DFT-r2SCAN gives La4Au3Ag in Pmm2 (remark: without LO-TO splitting) a highest Γ-point phonon frequency of 120 cm-1.
MACE-MPA-0 (machine-learned potential) predicts that BaPbSn2O6 in P4/mmm (remark: without LO-TO splitting) has a highest Γ-point phonon frequency of 664 cm-1.
MACE-MPA-0 (machine-learned potential) predicts that ScAgO2 in P3m1 (remark: without LO-TO splitting) has a highest Γ-point phonon frequency of 545 cm-1.
MACE-MPA-0 (machine-learned potential) gives HfFeIr2Co2Al2 in P-4m2 (remark: without LO-TO splitting) a highest Γ-point phonon frequency of 340 cm-1.
MACE-MPA-0 (machine-learned potential) gives Li2HAsS4 in P1 (remark: without LO-TO splitting) a highest Γ-point phonon frequency of 2381 cm-1.
DFT-PBEsol gives AgAu3Bi4O8 in R-3m (remark: without LO-TO splitting) a highest Γ-point phonon frequency of 601 cm-1.
In the lab, In3P2Sb (alloy, F-43m) shows a highest zone-centre phonon of 295 cm⁻¹ (film, room-temperature Raman scattering). MACE-MPA-0 (machine-learned potential) gives In3P2Sb in I4/mmm (remark: without LO-TO splitting) a highest Γ-point phonon frequency of 226 cm-1.
HISS predicts that MnSiN2 in P63/mmc (remark: not the ground state; without LO-TO splitting) has a highest Γ-point phonon frequency of 1039 cm-1.
PET-OMat-S (machine-learned potential) gives VCr5 in Cmmm (remark: without LO-TO splitting) a highest Γ-point phonon frequency of 339 cm-1.
PET-OMat-S (machine-learned potential) predicts that V15Mn in Cmmm (remark: without LO-TO splitting) has a highest Γ-point phonon frequency of 275 cm-1.
DFT-PBEsol gives Mg2AlNbO6 in Fm-3m (remark: without LO-TO splitting) a highest Γ-point phonon frequency of 946 cm-1.
DFT-PBEsol predicts that Fe5Pd in P-3m1 (remark: without LO-TO splitting) has a highest Γ-point phonon frequency of 314 cm-1.
PET-OMat-S (machine-learned potential) gives CdY in Pm-3m (remark: without LO-TO splitting) a highest Γ-point phonon frequency of 120 cm-1.
DFT-HSE06 predicts that Pd4Ag2ZnGa in P4/mmm (remark: without LO-TO splitting) has a highest Γ-point phonon frequency of 221 cm-1.
PET-MAD-S 1.6 (machine-learned potential) predicts that BaZrP2 in R-3m (remark: without LO-TO splitting) has a highest Γ-point phonon frequency of 315 cm-1.
MACE-MPA-0 (machine-learned potential) gives U2N2Te in P-3m1 (remark: without LO-TO splitting) a highest Γ-point phonon frequency of 358 cm-1.
Experiment gives Mg2SnS4 (Pnma) a highest zone-centre phonon of 400 cm⁻¹ (Raman). BLYP+D3(BJ) predicts that Mg2SnS4 in I-42m (remark: without LO-TO splitting) has a highest Γ-point phonon frequency of 381 cm-1.
MACE-MPA-0 (machine-learned potential) predicts that Ti4CoHg in P4/mmm (remark: without LO-TO splitting) has a highest Γ-point phonon frequency of 290 cm-1.
AM05 predicts that PtAs in P63/mmc (remark: without LO-TO splitting) has a highest Γ-point phonon frequency of 195 cm-1.
MACE-MPA-0 (machine-learned potential) gives Ti2FeN in R-3m (remark: doubtful: it relaxed to a cell whose proportions differ from the given one's by over 8%; without LO-TO splitting) a highest Γ-point phonon frequency of 414 cm-1.
optB88-vdW gives B2 RuGa in Pm-3m (remark: without LO-TO splitting) a highest Γ-point phonon frequency of 205 cm-1.
PET-OMat-S (machine-learned potential) gives CoAl2 in Fm-3m (remark: without LO-TO splitting) a highest Γ-point phonon frequency of 315 cm-1.
PET-OMat-S (machine-learned potential) predicts that SrPdSe in I41md (remark: without LO-TO splitting) has a highest Γ-point phonon frequency of 182 cm-1.
DFT-PBEsol predicts that BaCaRuBO6 in F-43m (remark: not the ground state; doubtful; without LO-TO splitting) has a highest Γ-point phonon frequency of 705 cm-1.
PET-OMAD-S (machine-learned potential) predicts that In5GaP5As in P3m1 (remark: without LO-TO splitting) has a highest Γ-point phonon frequency of 349 cm-1.
DFT-r2SCAN gives Pd3Cu3Sn2 in Pmmm (remark: without LO-TO splitting) a highest Γ-point phonon frequency of 199 cm-1.
MACE-MPA-0 (machine-learned potential) predicts that NiLi8 in I4/mmm (remark: without LO-TO splitting) has a highest Γ-point phonon frequency of 362 cm-1.
DFT-PBEsol predicts that NiPdSn2 in P21/m (remark: without LO-TO splitting) has a highest Γ-point phonon frequency of 206 cm-1.
SevenNet-l3i5 (machine-learned potential) gives Mg2ZnAl in P63/mmc (remark: without LO-TO splitting) a highest Γ-point phonon frequency of 271 cm-1.
MACE-MPA-0 (machine-learned potential) predicts that SrMg2As2O8 in P-3 (remark: without LO-TO splitting) has a highest Γ-point phonon frequency of 966 cm-1.
DFT-HSE06 gives ScZr4In in Cmmm (remark: without LO-TO splitting) a highest Γ-point phonon frequency of 217 cm-1.
PET-OMAD-S (machine-learned potential) predicts that SrGeTe2 in P4/mmm (remark: without LO-TO splitting) has a highest Γ-point phonon frequency of 171 cm-1.